We ran r2SCAN+D4 on orthorhombic Ge<sub>2</sub>SeS (Pmn2<sub>1</sub>) and found that its net magnetization is 0.0 μB/atom.
When MgSnN2 (alloy, Fm-3m) is measured, the band gap is 2.3 eV. We ran HSE06 hybrid DFT on MgSnN2 (Pna21) and found that its theoretical energy band gap is 2.3 eV.